{"compound": "antifluorite K2O", "space_group": "Fm-3m", "method": "GGA-PBEsol", "volumetric mass density [g/cm³]": 2.469, "average nearest-neighbor distance [angstrom]": 2.740, "unit-cell parameter a [angstrom]": 6.328, "average distance from the K site to its 4 nearest neighbors [angstrom]": 2.740, "expt.": "density = 2.32 g/cm³ (cubic, 293 K, listed as specific gravity), a = 6.449 Å (antifluorite)"}
{"compound": "tetragonal TiScN2", "space_group": "P4/nmm", "system": "superlattice, 2/2 stacking", "method": "GGA-PBEsol", "volumetric mass density [g/cm³]": 4.942, "average nearest-neighbor distance [angstrom]": 2.107, "unit-cell parameter a [angstrom]": 3.064, "lattice parameter c [angstrom]": 8.648, "mean nearest-neighbour (NN) distance of titanium for a coordination number of 6 [angstrom]": 2.144, "mean nearest-neighbour (NN) distance of scandium for a coordination number of 6 [angstrom]": 2.186}
{"compound": "tetragonal AuPt", "space_group": "P4/mmm", "method": "GGA-PBEsol", "volumetric mass density [g/cm³]": 20.39, "average nearest-neighbor distance [angstrom]": 2.798, "unit-cell parameter a [angstrom]": 2.798, "lattice parameter c [angstrom]": 4.079, "average distance from the Au site to its 12 nearest neighbors [angstrom]": 2.827}
{"compound": "cubic Pb3Mg8Si", "space_group": "Pm-3m", "method": "GGA-PBEsol", "volumetric mass density [g/cm³]": 4.667, "average nearest-neighbor distance [angstrom]": 2.845, "unit-cell parameter a [angstrom]": 6.697, "mean nearest-neighbour (NN) distance of lead for a coordination number of 8 [angstrom]": 2.928, "mean nearest-neighbour (NN) distance of silicon for a coordination number of 8 [angstrom]": 2.817}
{"compound": "tetragonal VTaTiC3", "space_group": "I4mm", "method": "GGA-PBEsol", "volumetric mass density [g/cm³]": 8.792, "average nearest-neighbor distance [angstrom]": 2.087, "unit-cell parameter a [angstrom]": 3.046, "lattice parameter c [angstrom]": 12.85, "average distance from the V site to its 6 nearest neighbors [angstrom]": 2.138}
{"compound": "trigonal ZnHgCdTe3", "space_group": "P3m1", "method": "GGA-PBEsol", "volumetric mass density [g/cm³]": 6.545, "average nearest-neighbor distance [angstrom]": 2.724, "unit-cell parameter a [angstrom]": 4.492, "lattice parameter c [angstrom]": 11.05, "average distance from the Cd site to its 4 nearest neighbors [angstrom]": 2.789}
{"compound": "SnCdSe2", "space_group": "R-3m", "method": "GGA-PBEsol", "volumetric mass density [g/cm³]": 6.620, "average nearest-neighbor distance [angstrom]": 2.871, "unit-cell parameter a [angstrom]": 4.126, "lattice parameter c [angstrom]": 19.85, "average distance from the Sn site to its 6 nearest neighbors [angstrom]": 2.964}
{"compound": "rhombohedral ScKO2", "space_group": "R-3m", "method": "GGA-PBEsol", "volumetric mass density [g/cm³]": 3.568, "average nearest-neighbor distance [angstrom]": 2.281, "unit-cell parameter a [angstrom]": 3.206, "lattice parameter c [angstrom]": 18.20, "average distance from the Sc site to its 6 nearest neighbors [angstrom]": 2.145, "expt.": "density = 3.46 g/cm³ (α-NaFeO2 type, powder), a = 3.22, c = 18.3 Å (α-NaFeO2 type, powder)"}
{"compound": "cubic Mo", "space_group": "Im-3m", "system": "ε_biax = +0.8% in the (001) plane", "method": "GGA-PBEsol", "volumetric mass density [g/cm³]": 10.29, "average nearest-neighbor distance [angstrom]": 2.720, "shortest bond length from Mo to its first coordination sphere [angstrom]": 2.720, "distance from molybdenum to the furthest atom in its first coordination sphere [angstrom]": 2.720, "strain along the (001) plane normal [%]": -0.507, "expt.": "unstrained Mo (bc cubic, Im-3m): density = 10.2 g/cm³ (293 K)"}
{"compound": "cubic GaRhLi2", "space_group": "F-43m", "method": "GGA-PBEsol", "volumetric mass density [g/cm³]": 5.980, "average nearest-neighbor distance [angstrom]": 2.562, "unit-cell parameter a [angstrom]": 5.917, "average distance from the Rh site to its 8 nearest neighbors [angstrom]": 2.562, "expt.": "a = 6.032 Å (diffraction)"}
{"compound": "tetragonal Ni2CaP2", "space_group": "I4/mmm", "method": "GGA-PBEsol", "volumetric mass density [g/cm³]": 5.266, "average nearest-neighbor distance [angstrom]": 2.399, "unit-cell parameter a [angstrom]": 3.866, "lattice parameter c [angstrom]": 9.259, "average distance from the P site to its 5 nearest neighbors [angstrom]": 2.265, "expt.": "a = 3.916, c = 9.363 Å"}
{"compound": "cubic ZnLa", "space_group": "Pm-3m", "method": "GGA-PBEsol", "volumetric mass density [g/cm³]": 6.758, "average nearest-neighbor distance [angstrom]": 3.195, "unit-cell parameter a [angstrom]": 3.689, "average distance from the La site to its 8 nearest neighbors [angstrom]": 3.195, "expt.": "a = 3.76 Å (B2)"}
{"compound": "tetragonal Co2RhNb", "space_group": "P4/mmm", "method": "GGA-PBEsol", "volumetric mass density [g/cm³]": 10.42, "average nearest-neighbor distance [angstrom]": 2.598, "unit-cell parameter a [angstrom]": 3.703, "lattice parameter c [angstrom]": 3.645, "average distance from the Nb site to its 12 nearest neighbors [angstrom]": 2.605}
{"compound": "cubic Laves phase Ir2Sr", "method": "GGA-PBEsol", "volumetric mass density [g/cm³]": 14.06, "average nearest-neighbor distance [angstrom]": 2.857, "unit-cell parameter a [angstrom]": 7.640, "average distance from the Sr site to its 16 nearest neighbors [angstrom]": 3.203, "expt.": "a = 7.7 Å (C15)"}
{"compound": "B1 NaH", "method": "GGA-PBEsol", "volumetric mass density [g/cm³]": 1.449, "average nearest-neighbor distance [angstrom]": 2.396, "unit-cell parameter a [angstrom]": 4.791, "average distance from the Na site to its 6 nearest neighbors [angstrom]": 2.396, "expt.": "density = 1.396 g/cm³ (rock-salt), a = 4.88 Å (rock salt, X-ray diffraction)"}
{"compound": "WGeC2", "space_group": "R3m", "method": "r²SCAN", "volumetric mass density [g/cm³]": 9.309, "average nearest-neighbor distance [angstrom]": 1.992, "unit-cell parameter a [angstrom]": 3.180, "lattice parameter c [angstrom]": 17.14, "average distance from the Ge site to its 4 nearest neighbors [angstrom]": 1.981}
{"compound": "cubic ScLa3P4", "space_group": "Pm-3m", "method": "GGA-PBEsol", "volumetric mass density [g/cm³]": 4.895, "average nearest-neighbor distance [angstrom]": 2.917, "unit-cell parameter a [angstrom]": 5.835, "mean nearest-neighbour (NN) distance of lanthanum for a coordination number of 6 [angstrom]": 2.917, "mean nearest-neighbour (NN) distance of scandium for a coordination number of 6 [angstrom]": 2.917}
{"compound": "C15 Al2Sc", "space_group": "Fd-3m", "method": "GGA-PBEsol", "volumetric mass density [g/cm³]": 3.078, "average nearest-neighbor distance [angstrom]": 2.815, "unit-cell parameter a [angstrom]": 7.530, "average distance from the Sc site to its 16 nearest neighbors [angstrom]": 3.156, "expt.": "density = 3.017 g/cm³ (X-ray density), a = 7.58 Å (powder XRD)"}
{"compound": "zinc-blende AlAs", "system": "ε_biax = -1.6% in the (110) plane", "method": "GGA-PBEsol", "volumetric mass density [g/cm³]": 3.786, "average nearest-neighbor distance [angstrom]": 2.432, "shortest bond length from Al to its first coordination sphere [angstrom]": 2.432, "distance from aluminum to the furthest atom in its first coordination sphere [angstrom]": 2.448, "strain along the (110) plane normal [%]": 1.077, "expt.": "unstrained AlAs (F-43m): density = 3.79 g/cm³ (298 K)"}
{"compound": "rhombohedral NiAl", "space_group": "R-3m", "method": "GGA-PBEsol", "volumetric mass density [g/cm³]": 5.837, "average nearest-neighbor distance [angstrom]": 2.482, "unit-cell parameter a [angstrom]": 2.699, "lattice parameter c [angstrom]": 11.59, "average distance from the Ni site to its 12 nearest neighbors [angstrom]": 2.591, "expt.": "NiAl (Pm-3m): density = 5.86 g/cm³"}
{"compound": "tetragonal In2NSb", "space_group": "P-4m2", "method": "r²SCAN", "volumetric mass density [g/cm³]": 6.319, "average nearest-neighbor distance [angstrom]": 2.393, "unit-cell parameter a [angstrom]": 3.972, "lattice parameter c [angstrom]": 6.087, "average distance from the Sb site to its 4 nearest neighbors [angstrom]": 2.797}
{"compound": "tetragonal ordered BeTe0.5S0.5", "space_group": "P-4m2", "method": "GGA-PBEsol", "volumetric mass density [g/cm³]": 4.116, "average nearest-neighbor distance [angstrom]": 2.218, "mean nearest-neighbour (NN) distance of tellurium for a coordination number of 4 [angstrom]": 2.379, "mean nearest-neighbour (NN) distance of sulfur for a coordination number of 4 [angstrom]": 2.164}
{"compound": "L10 PdAu", "space_group": "P4/mmm", "method": "GGA-PBEsol", "volumetric mass density [g/cm³]": 16.03, "average nearest-neighbor distance [angstrom]": 2.809, "unit-cell parameter a [angstrom]": 2.809, "lattice parameter c [angstrom]": 3.983, "average distance from the Au site to its 12 nearest neighbors [angstrom]": 2.812}
{"compound": "Ca4TeS3", "space_group": "Pm-3m", "method": "GGA-PBEsol", "volumetric mass density [g/cm³]": 3.211, "average nearest-neighbor distance [angstrom]": 2.917, "unit-cell parameter a [angstrom]": 5.835, "mean nearest-neighbour (NN) distance of sulfur for a coordination number of 6 [angstrom]": 2.917, "mean nearest-neighbour (NN) distance of tellurium for a coordination number of 6 [angstrom]": 2.917}
{"compound": "gamma-MoC", "space_group": "P-6m2", "method": "GGA-PBEsol", "volumetric mass density [g/cm³]": 8.810, "average nearest-neighbor distance [angstrom]": 2.182, "unit-cell parameter a [angstrom]": 2.892, "lattice parameter c [angstrom]": 2.809, "average distance from the Mo site to its 6 nearest neighbors [angstrom]": 2.182, "expt.": "density = 8.65 g/cm³ (γ, hexagonal), a = 2.898, c = 2.809 Å (γ, x-ray diffraction)"}
{"compound": "AlNb2C MAX phase", "method": "GGA-PBEsol", "volumetric mass density [g/cm³]": 6.516, "average nearest-neighbor distance [angstrom]": 2.340, "unit-cell parameter a [angstrom]": 3.091, "lattice parameter c [angstrom]": 13.85, "average distance from the Nb site to its 3 nearest neighbors [angstrom]": 2.169, "expt.": "density = 6.5 g/cm³, a = 3.106 Å (powder, X-ray diffraction)"}
{"compound": "cubic Al2IrLi", "space_group": "Fm-3m", "method": "GGA-PBEsol", "volumetric mass density [g/cm³]": 7.805, "average nearest-neighbor distance [angstrom]": 2.596, "unit-cell parameter a [angstrom]": 5.995, "average distance from the Ir site to its 8 nearest neighbors [angstrom]": 2.596, "expt.": "a = 6.006 Å (diffraction)"}
{"compound": "half-Heusler HfPtGe", "space_group": "F-43m", "system": "+0.8% uniaxial strain along [001]", "method": "GGA-PBEsol", "volumetric mass density [g/cm³]": 12.95, "average nearest-neighbor distance [angstrom]": 2.649, "shortest bond length from Pt to its first coordination sphere [angstrom]": 2.649, "distance from platinum to the furthest atom in its first coordination sphere [angstrom]": 2.649, "average Poisson strain [%]": -0.293}
{"compound": "LaSCl", "space_group": "P4/nmm", "method": "r²SCAN", "volumetric mass density [g/cm³]": 4.151, "average nearest-neighbor distance [angstrom]": 2.828, "unit-cell parameter a [angstrom]": 4.839, "lattice parameter c [angstrom]": 7.052, "average distance from the S site to its 4 nearest neighbors [angstrom]": 2.823, "expt.": "LaSCl (orthorhombic, α-CeSI type, Pbca): density = 4.16 g/cm³ (X-ray density, X-ray powder diffraction)"}
{"compound": "rhombohedral YKTe2", "space_group": "R-3m", "method": "GGA-PBEsol", "volumetric mass density [g/cm³]": 4.634, "average nearest-neighbor distance [angstrom]": 3.170, "unit-cell parameter a [angstrom]": 4.421, "lattice parameter c [angstrom]": 24.34, "average distance from the Y site to its 6 nearest neighbors [angstrom]": 3.070}
{"compound": "rock-salt MgSe", "space_group": "Fm-3m", "method": "GGA-PBEsol", "volumetric mass density [g/cm³]": 4.239, "average nearest-neighbor distance [angstrom]": 2.725, "unit-cell parameter a [angstrom]": 5.450, "average distance from the Se site to its 6 nearest neighbors [angstrom]": 2.725, "expt.": "density = 4.21 g/cm³ (rock salt), a = 5.45 Å (rock-salt, 298 K)"}
{"compound": "orthorhombic SnHf3O8", "space_group": "Immm", "method": "GGA-PBEsol", "volumetric mass density [g/cm³]": 8.776, "average nearest-neighbor distance [angstrom]": 2.071, "unit-cell parameter a [angstrom]": 6.404, "lattice parameter b [angstrom]": 6.779, "lattice parameter c [angstrom]": 6.818, "mean nearest-neighbour (NN) distance of tin for a coordination number of 6 [angstrom]": 2.079}